Compound & Symmetry & Case & Theory & Remark & Result & expt. \\
\hline
AgNO2 & Imm2 & +2.4% uniaxial strain along [100] & PET-MAD-S 1.6+D3(BJ) (machine-learned potential) & - & elastic strain energy 0.502 meV per atom; axial stress under uniaxial loading (tensile positive) 0.513 GPa & - \\
BaZrTe$_{3}$ & P6$_{3}$/mmc, #194 & - & PW91 & - & electronic DOS in a window of about ±0.2 eV centered on the Fermi energy 0.395 states/eV per atom & - \\
Li$_{2}$GaAlO$_{4}$ & C2/m, #12 & biaxial ε$_{∥}$ = +3%, (001) plane & PET-MAD-S 1.6 (machine-learned potential) & - & volume per atom 8.8 Å^3/atom & - \\
NiTi$_{2}$S$_{2}$Se$_{2}$ & Cm, #8 & - & PBE & doubtful: it includes the strain energy of another functional's geometry & formation energy -1.03 eV atom⁻¹ & - \\
MgLaHg$_{2}$ & Fm-3m, #225 & [110] axis strained uniaxially by +2% & PBE & - & density 9.020 g cm⁻³; ⟨d$_{NN}$⟩ 3.197 Å; minimum first-shell distance around La 3.223 Å; distance from lanthanum to the furthest atom in its first coordination sphere 3.241 Å; average lateral strain -0.635 % & - \\
proustite Ag$_{3}$AsS$_{3}$ & - & [0001] axis strained uniaxially by -1.5% & LDA & - & effective mass of electrons 0.45 m0 & - \\
α-Zr & P63/mmc & - & SevenNet-0 (machine-learned potential) & - & volume per atom 23.5 Å^3/atom & volume = 23.28 Å³/atom (diffraction) \\
rhombohedral Sb & - & biaxial ε$_{∥}$ = +2%, (0001) plane & PBEsol & - & volume per atom 30.5 Å^3/atom & unstrained Sb (R-3m): volume = 30.20 Å³/atom (diffraction) \\
FePd & R-3m & - & MEAM (force field) & - & bulk modulus 169 GPa & - \\
Y$_{3}$Co$_{8}$Sn$_{4}$ & P6$_{3}$mc, #186 & - & PBE & - & largest local spin magnetic moment μ$_{spin}$ 1.370 μB & - \\
Mg$_{2}$CdZnSe$_{4}$ & P4/mmm, #123 & biaxial ε$_{∥}$ = -2.25%, (110) plane & r2SCAN & - & volume per atom 20.2 Å^3/atom & - \\
TiAsCl & P3m1, #156 & - & r2SCAN+rVV10 & - & formation energy -1.11 eV atom⁻¹ & - \\
wurtzite GaP & P6$_{3}$mc, #186 & +4.5% equibiaxial strain in (11-20), other strain components zero & r2SCAN & - & calculated min. direct gap 1.438 eV & GaP (wurtzite, P63mc): band gap = 2.13 eV (nanostructure, 4 K) \\
PtNi$_{7}$Si$_{8}$ & Cm, #8 & under 2.5 GPa & PBE & - & distance from silicon to the furthest atom in its first coordination sphere 2.792 Å; dilatation ΔV/V -1.431 % & - \\
YLuSi$_{2}$O$_{7}$ & C2, #5 & [001] axis strained uniaxially by -0.8% & TPSS & - & calculated min. direct gap 5.032 eV & - \\
KF & Fm-3m, #225 & [001] axis strained uniaxially by +1% & PBEsol & without LO-TO splitting & ω$_{max}$(Γ) 186 cm⁻¹ & unstrained KF (Fm-3m): highest zone-centre phonon = 185.8 cm⁻¹ \\
Al$_{4}$Se$_{3}$S & P3m1, #156 & [11-20] axis strained uniaxially by +1% & PBE+D3(BJ) & - & elastic strain energy 0.627 meV per atom; axial stress under uniaxial loading (tensile positive) 0.857 GPa & - \\
In2Ga2NAs3 & R3m & - & PET-OMat-S (machine-learned potential) & - & min. optical phonon freq. at Γ (imag. as negative) 37.84 cm⁻¹ & - \\
Cu$_{2}$PbO$_{2}$ & C2/c, #15 & - & SevenNet-l3i5 (machine-learned potential) & - & formation energy -0.71 eV atom⁻¹ & - \\
Ti$_{2}$CO & R-3m, #166 & biaxial ε$_{∥}$ = -1%, (11-20) plane & MACE-MPA-0 (machine-learned potential) & - & elastic strain energy 2.792 meV per atom; average in-plane normal stress (+ tensile, − compressive) -4.509 GPa & - \\
Li$_{3}$Ni$_{2}$NbO$_{6}$ & C2/m, #12 & - & PBE+U & - & a 5.289 Å; b lattice parameter 8.810 Å; c lattice constant 5.193 Å; conventional-cell β 112.0 deg & - \\
GeS & - & isolated sheet, in-plane ε$_{xx}$ = ε$_{yy}$ = +0.75% & PBE & - & IP 5.16 eV & - \\
TiTa2Nb2N5 & C2/m & +1% biaxial strain in the (001) plane & PBE & - & a 9.972 Å; b lattice parameter 4.396 Å; c lattice constant 6.965 Å; density 10.28 g cm⁻³; ⟨d$_{NN}$⟩ 2.158 Å; minimum first-shell distance around N 2.107 Å & - \\
GeSi7 & Cm & - & PBEsol & - & calculated min. direct gap 0.767 eV & - \\
ZrTiV$_{2}$Co$_{4}$Si$_{4}$ & Pm, #6 & +2% equibiaxial strain in (001), other strain components zero & PBEsol & - & electronic DOS in a window of about ±0.4 eV centered on the Fermi energy 0.857 states/eV per atom & - \\
Sc$_{2}$BiAlO$_{6}$ & P-6m2, #187 & - & PBEsol & - & hole eff. mass (directional harmonic avg.) 0.920 m0 & - \\
L12 LuGa$_{3}$ & - & - & r2SCAN & without LO-TO splitting & ω$_{max}$(Γ) 186 cm⁻¹ & - \\
MgZnO$_{2}$ & Pmn2$_{1}$, #31 & biaxial ε$_{∥}$ = -0.8%, (001) plane & PBE & without LO-TO splitting & ω$_{max}$(Γ) 539 cm⁻¹ & - \\
SiC & Pmma, #51 & under 2 GPa & r2SCAN & - & a 2.594 Å; b lattice parameter 3.413 Å; c lattice constant 4.752 Å; density 3.164 g cm⁻³; ⟨d$_{NN}$⟩ 1.756 Å; minimum first-shell distance around C 1.566 Å & SiC (phase not stated) at ambient pressure: density = 3.21 g/cm³ (pore-free) \\
Ti$_{3}$Ni$_{3}$Al$_{2}$ & Pm, #6 & - & LDA & - & electronic DOS in a window of about ±0.2 eV centered on the Fermi energy 0.879 states/eV per atom & - \\
B2 RuHf & Pm-3m & - & r2SCAN & - & volume per atom 16.8 Å^3/atom & volume = 16.77 Å³/atom (diffraction) \\
TaWS$_{4}$ & P-6m2, #187 & - & LAK & - & electronic DOS in a window of about ±0.2 eV centered on the Fermi energy 0.364 states/eV per atom & - \\